Compound & Space group & experiment & Method & Result \\
\hline
Pt₅Ge & C2/m & - & r²SCAN & a 5.574 Å; b 7.633 Å; c 8.697 Å \\
Y₂RhSi₃ & P6₃/mmc & a = 8.086, c = 7.829 Å & r²SCAN & a 8.141 Å; c 7.962 Å \\